First-principles data

Calculations on LiNbO3-type ZnSnO₃ with PBEsol+D3(BJ) yield a calculated band gap of 1.36 eV. Experimentally, ZnSnO3 (R3c) has a band gap of 3.4 eV.
Calculations on CaAg₂ (Imma) with CHGNet 0.3.0 (machine-learned potential) yield a volume of 23.7 Å³/atom. Experimentally, it has a volume of 23.05 Å³/atom (diffraction).
Calculations on Sc₃CoZn₂ (P4/mmm) with PET-OMat-S (machine-learned potential) yield a bulk modulus of 82 GPa.
Calculations on In₂Ga₄Te₅Se (Cm) (-1.5% isotropic strain within the (010) plane) with HSE06+D3 yield a calculated band gap of 1.49 eV.